First-principles data

Experiment gives CMnO3 (R-3c) a volume of 10.29 Å³/atom (295 K, diffraction). GGA-PBEsol predicts that CMnO₃ (P2/c, #13) (parallel magnetic moments) has a mean atomic volume of 10.5 Å³/atom.

PET-OMat-S (machine-learned potential) gives Li2MnSiSe4 (I-4) a mean atomic volume of 23.8 Å³/atom.

r²SCAN+D4 predicts that Ag$_2$S$_3$ (R$\bar{3}$m) (at 7.5 GPa) has a mean atomic volume of 16.5 Å³/atom.

Experiment gives unstrained SnAu (P63/mmc) a volume of 22.35 Å³/atom (diffraction). CHGNet 0.3.0 (machine-learned potential) predicts that delta-SnAu (-1% biaxial strain in the (0001) plane) has a mean atomic volume of 23.9 Å³/atom.

r²SCAN gives ordered Sn$_{0.5}$Ge$_{0.5}$S$_{0.25}$Se$_{0.75}$ (I4/mmm) (at 4 GPa) a mean atomic volume of 22.7 Å³/atom.

r²SCAN predicts that AlGa$_4$N$_2$As$_3$ (R3m) (at 10 GPa) has a mean atomic volume of 16.2 Å³/atom.

SCAN+rVV10 gives ZrS$_2$ (P6$_3$mc) (-0.5% biaxial strain in the (0001) plane) a mean atomic volume of 23.1 Å³/atom.

HISS gives Co$_2$Cr$_4$CAs (P$\bar{3}$m1) a mean atomic volume of 10.6 Å³/atom.

GGA-PBEsol predicts that In$_2$Au$_3$ (Fddd) (remark: doubtful: it relaxed to a cell whose proportions differ from the given one's by over 8%) has a mean atomic volume of 20.4 Å³/atom.

GGA-PBEsol predicts that LaIrPd (Imma) has a mean atomic volume of 18.8 Å³/atom.

GGA-PBEsol predicts that hexagonal RuZrP (-0.5% biaxial strain in the (11-20) plane) has a mean atomic volume of 14.8 Å³/atom.

In the lab, unstrained Ni2ZrSi2 (I4/mmm) shows a volume of 13.61 Å³/atom (diffraction). r²SCAN gives Ni$_2$ZrSi$_2$ (I4/mmm) (+2% biaxial strain in the (001) plane) a mean atomic volume of 13.8 Å³/atom.

r²SCAN+rVV10 gives SiGe$_2$C (P3m1) a mean atomic volume of 17.8 Å³/atom.

r²SCAN gives La4YZr3Bi2Sb2 (C2) a mean atomic volume of 29.6 Å³/atom.

GGA-PBEsol gives Ru2Ir9Co (P4/mmm) (+1.2% biaxial strain in the (001) plane) a mean atomic volume of 13.8 Å³/atom.

Experimentally, PbCsBr3 (Pnma) has a volume of 39.66 Å³/atom (293 K, diffraction). r²SCAN predicts that orthorhombic PbCsBr$_3$ has a mean atomic volume of 38.5 Å³/atom.

PET-MAD-S 1.6 (machine-learned potential) gives Au$_2$BeF$_4$ (I$\bar{4}$2m) a mean atomic volume of 14.2 Å³/atom.

GGA-PBEsol predicts that CoRu$_4$V$_5$ (P4/mmm) (-0.75% biaxial strain in the (001) plane) has a mean atomic volume of 12.7 Å³/atom.

GGA-PBEsol gives LiH$_3$NBr (P2$_1$) a mean atomic volume of 13.0 Å³/atom.

GGA-PBEsol predicts that SnPb$_5$S$_3$Te$_3$ (P3m1) (-2.4% uniaxial strain along [0001]) has a mean atomic volume of 28.6 Å³/atom.

GFN1-xTB (tight binding) gives B$_7$NP$_6$ (I$\bar{4}$m2) (+3% biaxial strain in the (001) plane) a mean atomic volume of 11.5 Å³/atom.

r²SCAN gives Si$_2$GeO$_6$ (C222) a mean atomic volume of 14.5 Å³/atom.

r²SCAN gives VTa$_2$HfO$_8$ (C222) a mean atomic volume of 13.1 Å³/atom.

LDA gives BaAgLiSe2 (Cmme) a mean atomic volume of 23.4 Å³/atom.

PET-OMat-S (machine-learned potential) gives Ni$_3$Pt$_2$Mn (Pmmm) (at 4 GPa) a mean atomic volume of 12.2 Å³/atom.

GGA-PBEsol gives Bi$_2$Sr$_2$Se$_7$ (Imma) a mean atomic volume of 29.9 Å³/atom.

r²SCAN predicts that Ir$_2$Ti (Fd$\bar{3}$m) has a mean atomic volume of 15.7 Å³/atom.

r²SCAN predicts that SnInNiPd (P4mm) (-3.6% uniaxial strain along [001]) has a mean atomic volume of 17.6 Å³/atom.

PET-MAD-S 1.6+D3(BJ) (machine-learned potential) predicts that ZrSnPtS6 (P3m1) (-0.5% biaxial strain in the (0001) plane) has a mean atomic volume of 21.0 Å³/atom.

MACE-MPA-0 (machine-learned potential) gives Al$_2$Co$_4$FeMo (R$\bar{3}$m) a mean atomic volume of 12.1 Å³/atom.

When B6O (R-3m) is measured, the volume is 7.37 Å³/atom (diffraction). MACE-MPA-0 (machine-learned potential) predicts that α-B$_6$O has a mean atomic volume of 7.2 Å³/atom.

r²SCAN predicts that AgCuSe$_3$ (C2) has a mean atomic volume of 21.7 Å³/atom.